DFT results

| Formula | Space group | Case | measured | Method | Result |
|---|---|---|---|---|---|
| Ta2Te3 (tantalum telluride) | No. 166 | (10-17) facet | - | r2SCAN meta-GGA | γ_surf 0.12 J/m2 |
| Ba2Pt2CdZn | P-4m2 | - | - | r2SCAN meta-GGA | computed band gap Eg 0.00 eV |
| Ti4Pb2O9F2 | No. 12 | titanium-site aluminum (Al_Ti) | - | r2SCAN meta-GGA | width of the acceptor-related luminescence band at room temperature 0.72 eV |
| Ni2BeSi (nickel beryllium silicide) | No. 31 | hydrogen interstitial (H_i) | - | r2SCAN meta-GGA | binding energy for single-H insertion -0.73 eV; relaxation volume of one H interstitial 3.2 Å^3; H-induced change in net cell magnetic moment (one atom added) 0.00 μ_B |
| Ga2Al7As9 | P31m | - | - | r²SCAN+rVV10 | bulk modulus B 77 GPa |
| Mg12O13 | No. 67 | - | - | r2SCAN meta-GGA | mean atomic volume 9.4 Å^3/atom |
| Pt3CuAg2 intermetallic | No. 166 | - | - | r2SCAN meta-GGA | modulus of elasticity in shear 63 GPa; E-modulus 169 GPa |
| Pb5Hf4ZrO15 (lead hafnium zirconium oxide) | No. 160 | - | - | r2SCAN meta-GGA | mean atomic volume 14.5 Å^3/atom |
| AgCs2H2I2F3 | No. 5 | (041) facet | - | r²SCAN+rVV10 | γ_surf 0.22 J/m2 |
| Al3LiNa6Ge2O12 | No. 10 | - | - | derived from HSE06, and from the study of self-trapping (r²SCAN, with the carrier's self-interaction removed), with any spin-orbit correction | computed Eg (incl. any SOC shift) − STH level depth 3.17 eV |
| Pt8AlSnGe6 (platinum aluminum tin germanide) | No. 6 | - | - | r2SCAN meta-GGA | E_form -0.55 eV/atom |
| ReIrGa5Si (rhenium iridium gallium silicide) | No. 12 | - | - | r2SCAN meta-GGA | bulk modulus B 131 GPa |
| HfTi4N (hafnium titanium nitride) | No. 15 | neutral vacancy on the nitrogen sublattice (V_N) | - | r2SCAN meta-GGA | total magnetic moment change ΔM upon vacancy formation 0.00 μ_B |
| Hf2TaW3 intermetallic | No. 164 | (12-32) facet | - | r2SCAN meta-GGA | work function 3.96 eV |
| PbPdO2 (lead palladium oxide) | No. 74 | (011) facet | - | r2SCAN meta-GGA | r2SCAN molecular adsorption energy of H2 -0.56 eV |
| W7ZrCa23PoO48 | No. 2 | - | - | r²SCANh | computed band gap Eg 2.10 eV |
| CsGaS2-mC16 | C2/c | - | - | HSE06 hybrid DFT | computed minimum direct band gap 4.31 eV; computed fundamental gap including spin–orbit effects 4.30 eV |
| Cu3ScS3 (copper scandium sulfide) | No. 162 | - | - | r2SCAN meta-GGA | magnetic moment 0.00 μ_B/atom |
| SrCoAl2 intermetallic | No. 63 | (010) facet | - | r2SCAN meta-GGA | γ_surf 0.75 J/m2 |
| Sb2O5 (diantimony pentoxide) | No. 62 | - | - | r2SCAN meta-GGA | magnetic moment 0.00 μ_B/atom |
| B1 sodium hydride | - | - | volume = 14.53 Å³/atom (diffraction) | r²SCAN+rVV10 | mean atomic volume 13.5 Å^3/atom |
| Zr2Ir intermetallic | No. 140 | - | - | r2SCAN meta-GGA | modulus of elasticity in shear 34 GPa; E-modulus 93 GPa |
| Fe5Ge | P-3m1 | - | - | r2SCAN meta-GGA | D_calc 8.14 g cm⁻³; energy above the lowest-energy combination of other phases 7 meV atom⁻¹; E_coh 4.59 eV/atom; total density of states (TDOS) at EF 0.59 per eV per atom |
| CaTh2N3F | R-3m | - | - | HSE06 hybrid DFT | computed band gap Eg 2.34 eV |
| Hf2Ni3Si4 (hafnium nickel silicide) | No. 64 | - | - | r2SCAN meta-GGA | modulus of elasticity in shear 105 GPa; E-modulus 266 GPa |
| AlScGeO5 | No. 55 | (110) facet | - | r2SCAN meta-GGA | γ_surf 1.28 J/m2 |
| MgS (magnesium monosulfide) | No. 83 | - | - | r2SCAN meta-GGA | modulus of elasticity in shear 49 GPa; E-modulus 120 GPa |
| ScHf2Ge4VSe12 | No. 5 | (010) facet | - | r²SCAN+rVV10 | γ_surf 0.49 J/m2 |
| Tl31Bi(P2O7)8 | P1 | - | - | HSE06 hybrid DFT | computed fundamental gap including spin–orbit effects 1.75 eV |
| ThSiSe | No. 139 | - | - | r2SCAN meta-GGA | magnetic moment 0.00 μ_B/atom |
| CsPbF3 | Pnma | - | CsPbF3 (Pm-3m): density = 6 g/cm³ | HSE06 hybrid DFT | computed minimum direct band gap 4.19 eV; D_calc 5.82 g cm⁻³; energy above the lowest-energy combination of other phases -13 meV atom⁻¹ |
| MnTi6C3O6 | P-31m | - | - | r2SCAN meta-GGA | D_calc 4.47 g cm⁻³; energy above the lowest-energy combination of other phases 76 meV atom⁻¹; E_coh 6.65 eV/atom; total density of states (TDOS) at EF 0.24 per eV per atom |